DFT results

formula & space group & case & method & remark & result & measured \\
\hline
SbRh3 & Pm-3m & +1.2% biaxial strain in the (001) plane & HSE06 hybrid DFT & - & calculated band gap 0.00 eV & - \\
rock-salt HfC & - & under biaxial strain of +1% in the (111) plane & HSE06 hybrid DFT & - & calculated band gap 0.00 eV & - \\
IrCr$_{3}$Zr$_{2}$ & No. 166 & - & r2SCAN+rVV10 & - & density of states within about 0.2 eV of the Fermi level 0.941 states/eV per atom & - \\
zircon-type LuVO4 & I41/amd & +2.4% biaxial strain in the (001) plane & HSE06 hybrid DFT & without LO-TO splitting & highest zone-center phonon frequency 921 cm-1 & unstrained LuVO4 (I41/amd): highest zone-centre phonon = 900 cm⁻¹ (single crystal, polarized micro-Raman spectroscopy) \\
SnInAgO$_{4}$ & No. 82 & - & r2SCAN meta-GGA & - & calculated smallest direct gap 0.774 eV & - \\
WNb6Pd & I4/mmm & - & DFT (PBEsol) & - & phonon-limited resistivity at 300 K 20.9 μΩ cm & - \\
GaAgPH & No. 156 & in the KGaPH lattice & SOGGA11-X & - & calculated smallest direct gap 3.215 eV & - \\
L10 FeNi & No. 123 & under +3.6% shear between [001] and [100] & r2SCAN meta-GGA & - & net magnetic moment 1.77 μB/atom & unstrained Fe0.5Ni0.5 (alloy, Fm-3m): saturation moment per atom = 1.69 μB (experimental value quoted from Swartzendruber et al.) \\
BaCd2O3 & Immm & - & DFT (PBEsol) & - & shear modulus (Hill average) 36.76 GPa; Young's modulus (Hill average) 98.97 GPa; Poisson's ratio (Hill average) 0.346; longitudinal speed of sound in a polycrystal 4.596 km/s; transverse speed of sound in a polycrystal 2.230 km/s & - \\
RhAgS$_{2}$ & No. 166 & - & PET-OMat-S (machine-learned potential) & - & shear modulus (Hill average) 22.94 GPa; Young's modulus (Hill average) 63.13 GPa; elastic constant C11 116.8 GPa; elastic constant C12 50.13 GPa; elastic constant C13 61.43 GPa; elastic constant C33 223.0 GPa & - \\
TlSeO$_{3}$F & No. 11 & - & SevenNet-l3i5 (machine-learned potential) & - & highest zone-centre vibration of the computed cell 763.4 cm⁻¹ & - \\
K$_{2}$TeBr$_{4}$I$_{2}$ & No. 87 & under biaxial strain of -1.5% in the (001) plane & DFT (PBEsol) & - & energy relative to the unstrained cell 0.757 meV/atom; mean in-plane stress, positive in tension -0.241 GPa & - \\
GaNi$_{2}$Nb & No. 225 & in the VNi$_{2}$Ga lattice & r2SCAN+rVV10 & - & net magnetic moment 0.00 μB/atom & - \\
BaSnSeO6 & P312 & - & r2SCAN+D3(BJ) & doubtful & hole mass (harmonic mean over directions) 6.706 m_e & - \\
HgNiRhCd & No. 216 & in the CdRhNiIn lattice & r2SCAN meta-GGA & - & calculated band gap 0.00 eV & - \\
Na$_{2}$RbTeF & No. 123 & - & WC & - & calculated smallest direct gap 1.552 eV & - \\